Simulation summary

Formula & Symmetry & Case & Functional & Remark & Volume [Å³/atom] & measured \\
\hline
La$_2$TiCoO$_6$ & Fm$\bar{3}$m & under an applied pressure of 8 GPa & DFT (PBEsol) & doubtful & 11.0 & - \\
B$_2$NP & P3m1 & - & PET-OMat-S (machine-learned potential) & - & 8.8 & - \\
ordered Hg$_3$P$_{0.5}$As$_{0.5}$ & P$\bar{6}$m2 & under an applied pressure of 2 GPa & PBE+D3(BJ) & - & 21.5 & - \\
TiSiC$_2$ & P6$_3$mc & -3% uniaxial deformation along [0001] & DFT (PBE) & - & 11.6 & - \\
MgSiO$_3$ (magnesium metasilicate) & Imm2 & - & SevenNet-0 (machine-learned potential) & - & 8.8 & MgSiO3 (Pbca): volume 10.39 Å³/atom (diffraction) \\
HfFe$_5$Sn$_2$Ge$_2$ & Cm & biaxially strained by +2% in the (100) plane & PET-OMat-S (machine-learned potential) & - & 16.6 & - \\
rocksalt tin monosulfide & - & - & SevenNet-l3i5 (machine-learned potential) & - & 25.0 & volume 24.39 Å³/atom (diffraction) \\
wurtzite GaN & P63mc & +2.4% biaxial strain in the (11-20) plane & Tersoff (force field) & - & 11.7 & unstrained GaN (P63mc): volume 11.52 Å³/atom (diffraction) \\